HSE06 hybrid DFT run on Cu3AsS4 [Pmn21] finished: calculated band gap = 0.9 eV; vs measured: band gap = 1.24 eV
HSEsol run on K2MgSiS4 [I-4] finished: formation energy = -1.3 eV per atom
r2SCAN meta-GGA run on BaCu₃O₄ [P4/mmm, No. 123] (remark: the magnetic order is undecided) finished: largest atomic moment = 0.57 μB, magnetisation = 0.00 T, size of the spin polarisation at Fermi level = 0.0 %, lead of parallel spins over the best other order = -32 meV per magnetic atom
HSE06 hybrid DFT run on Rb₄CuAuCl₈ [Cmmm, No. 65] finished: calculated least direct gap = 0.83 eV
r2SCAN meta-GGA run on Ti₂Cr₂AlC₃ [P6₃/mmc, No. 194] finished: volume = 11 Å³ per atom
DFT (PBE) run on CsB₂F₇ [P2₁2₁2, No. 18] finished: density = 2.58 g/cm³, energy above competing phases = 3 meV/atom, cohesive energy = 5.08 eV/atom
r2SCAN meta-GGA run on HfCo3B [P4/mbm] finished: density = 10.84 g/cm³, energy above competing phases = 52 meV/atom, cohesive energy = 5.72 eV/atom, states at Fermi level = 0.61 per eV per atom
r2SCAN meta-GGA run on Gd₆PdGa₃ [Immm, No. 71] finished: formation energy = -0.6 eV per atom
r2SCAN meta-GGA run on RbInGeTe4 [I-4] finished: formation energy = -0.5 eV per atom
HSE06 hybrid DFT run on ScUO4 [I4/mcm] finished: calculated band gap = 3.0 eV
r2SCAN meta-GGA run on Pd₄Pt₃Cu₄ [C2/m, No. 12] finished: formation energy = -0.1 eV per atom
r2SCAN+rVV10 run on ZnBe₂CrN₄ [Pmn2₁, No. 31] finished: volume = 9 Å³ per atom
HSE06 hybrid DFT run on ErI3 [R-3] (remark: 4f levels left out) finished: calculated band gap = 3.7 eV
r2SCAN+rVV10 run on NbNi₈Te₂ [P3̄, No. 147] finished: volume = 16 Å³ per atom
r2SCAN meta-GGA run on sodium nickel trifluoride (NaNiF₃) [Pnma, No. 62] finished: density = 4.11 g/cm³, energy above competing phases = -23 meV/atom, cohesive energy = 4.25 eV/atom
r2SCAN+rVV10 run on Na6Sb7S13 [R-3] finished: volume = 23 Å³ per atom
r2SCAN meta-GGA run on LaMnGa [P4/nmm] finished: magnetic moment = 0.0 μB per atom
r2SCAN+U run on LiLa₂CoO₆ [R3̄, No. 148] finished: volume = 11 Å³ per atom
r2SCAN meta-GGA run on thiospinel NiRh₂S₄ finished: formation energy = -0.6 eV per atom
r2SCAN meta-GGA run on ScMgNiAl [Cmc2₁, No. 36] finished: volume = 17 Å³ per atom
HSE06 hybrid DFT run on lithium magnesium germanate (Li₂MgGeO₄) [C222₁, No. 20] finished: calculated least direct gap = 5.74 eV; vs measured: Li2MgGeO4 (orthorhombic Pmn2_1, Pmn21): band gap = 5.47 eV (powder, 300 K, diffuse reflectance spectroscopy)
r2SCAN meta-GGA run on TiMo₂H₆ [Immm, No. 71] finished: formation energy = -0.1 eV per atom
r2SCAN meta-GGA run on CrRu₂Os₂ [P6₃/mmc, No. 194] finished: density = 15.37 g/cm³, cohesive energy = 6.39 eV/atom, states at Fermi level = 0.75 per eV per atom
r2SCAN+rVV10 run on Ti₂ClF₅ [Amm2, No. 38] finished: formation energy = -3.4 eV per atom
r2SCAN+U run on manganese(II) metasilicate (MnSiO₃) [Pbcn, No. 60] finished: formation energy = -2.7 eV per atom; vs measured: MnSiO3 (rhodonite, P-1): formation enthalpy = -1321.6 kJ/mol (298.15 K)
r2SCAN meta-GGA run on TiNb2Os3 [P4/mmm] finished: magnetic moment = 0.0 μB per atom
r2SCAN+rVV10 run on Na₂CuAs [P6₃/mmc, No. 194] finished: formation energy = -0.4 eV per atom
PBE+U run on VP₂O₇ [P2₁/c, No. 14] finished: calculated band gap = 1.1 eV
r2SCAN+rVV10 run on Ba₃Zn₂As₄ [C2/m, No. 12] finished: formation energy = -1.1 eV per atom
DFT (PBE) run on RbGd₃S₅ [Cmcm, No. 63] finished: formation energy = -2.0 eV per atom
HSEsol run on LiBaYP2 [I-4m2] finished: magnetic moment = 0.0 μB per atom
DFT (PBE) run on ScCrSi [Pnma, No. 62] finished: volume = 16 Å³ per atom